Simulation summary

Task: estimate the PBE0@PBE result for trigonal ordered Ge<sub>0.25</sub>Si<sub>0.75</sub>O<sub>2</sub> [P3, no. 143] (-1% biaxial strain in the (0001) plane).
Answer: calculated min. direct gap 7.592 eV

Q: What does HSEsol give for rhombohedral Al<sub>4</sub>C<sub>3</sub> (+2.4% uniaxial strain along [1-100])?
A: The calculated min. direct gap is 2.753 eV.

Q: What does DFT (PBEsol) give for monoclinic ordered In<sub>0.25</sub>Ga<sub>0.375</sub>Al<sub>0.375</sub>N [Pm, no. 6]?
A: The calculated min. direct gap is 1.060 eV.

As measured, unstrained In3PAs2 (alloy, F-43m) has a band gap of 0.7 eV (0 K, transmission edge and photoluminescence).
Q: What does hybrid DFT (HSE06) give for trigonal In<sub>3</sub>PAs<sub>2</sub> [P3m1, no. 156] (-1% uniaxial strain along [0001])?
A: The calculated min. direct gap is 0.262 eV.